CoFe2Ir6 in P-31m, trigonal, ε_biax = +3% in the (0001) plane by PBEsol+SOC → net magnetic moment μ 0.8 μB per atom
HfNbTiZn in P4mm, tetragonal by DFT-PBEsol → minimum optical phonon frequency ω_min at the Γ point (imaginary modes negative) 120.8 cm^-1, phonon contribution to the basal-plane electrical resistivity at 300 K 33.11 μΩ·cm, ρph(300 K) along c 69.36 μΩ·cm, λ 0.828, electron MFP at 300 K 2.317 nm
TaNi6Cd in P4/mmm by DFT-r2SCAN → mean atomic volume 12 Å³ per atom
Cs2Mg4Se3S in Amm2 by DFT-HSE06 → DOS within ~0.2 eV of EF 0.206 states/eV per atom
Cu3VS3Se in R3m, +1.5% uniaxial strain along [11-20] by vdW-DF3-opt2 → mean atomic volume 20 Å³ per atom
Cu2ZnCl4 in P-42m by PET-OMat-S+D3(BJ) (machine-learned potential) → Hill-averaged shear modulus GH 10.77 GPa, VRH Young's modulus 29.10 GPa, elastic modulus C11 40.56 GPa, elastic modulus C12 26.34 GPa, elastic modulus C13 29.59 GPa, elastic modulus C33 40.46 GPa
GaAl2P3 in Imm2, at 2 GPa by DFT-HSE06 → calculated bandgap energy 2.2 eV
ordered W0.375Mo0.625 in P4/mmm, tetragonal, in the unit cell of W3Cr5 by r²SCAN-L → DOS within ~0.2 eV of EF 0.485 states/eV per atom
B2NP in P-4m2, +3% biaxial strain in the (110) plane by GW (G0W0@r²SCAN) → calculated bandgap energy 1.9 eV
ordered Ta0.75Nb0.25N in P-6m2, hexagonal by DFT-PBEsol → heat of formation -1.3 eV/atom
Au2Ga2SSe3 in C2 by DFT-r2SCAN → polarization-averaged long-wavelength refractive index 2.811
ScZr2N3 in P-3m1 by r²SCAN+SOC → calculated bandgap energy 0.0 eV
Al6Ge2Ru in P-62m, hexagonal by TM → mean atomic volume 16 Å³ per atom
GaAl3P3Sb in Pmm2 by DFT-HSE06 → calculated bandgap energy 1.4 eV
ordered PbS0.75Se0.25 in Pmmm, orthorhombic by DFT-PBEsol (remark: doubtful: the gap is so narrow that the bands may be crossed or inverted) → calculated bandgap energy 0.1 eV
ordered Ba0.25Ca0.75O in P4/mmm, tetragonal by DFT-HSE06 → minimum optical phonon frequency ω_min at the Γ point (imaginary modes negative) -179.1 cm^-1
ordered InAs0.2Sb0.8 in I-4m2, tetragonal by DFT-PBEsol → compression modulus 45 GPa
ordered RbNa0.5Li0.5Se in P-4m2, tetragonal by WC → heat of formation -1.3 eV/atom
InKMgSr in F-43m, cubic by vdW-DF-cx → DOS within ~0.2 eV of EF 0.918 states/eV per atom, avg. Fermi velocity vF 4.537 10⁵ m/s
AlHfZr in Pm, monoclinic by r²SCAN+D3(BJ) → mean atomic volume 20 Å³ per atom
Ag3CrTe4 in P-43m, cubic by DFT-r2SCAN → mean atomic volume 34 Å³ per atom
HfO3Sr in Cmcm, orthorhombic, (010) biaxial strain, ε∥ = +3%, ε⊥ = 0 by DFT-r2SCAN → elastic strain energy 27.51 meV per atom, direction-averaged in-plane stress σip (positive for tension) 10.15 GPa
tetragonal scheelite BiO4V by SG4 (remark: without LO-TO splitting) → maximum zone-center phonon frequency (no LO-TO splitting) 806 cm^-1 [expt.: BiO4V (monoclinic fergusonite-type (scheelite-derived), C2/c): highest zone-centre phonon 830 cm⁻¹ (single crystal, 300 K, Raman spectroscopy)]
AlCY2 in R-3m, rhombohedral by DFT-PBEsol → calculated bandgap energy 0.0 eV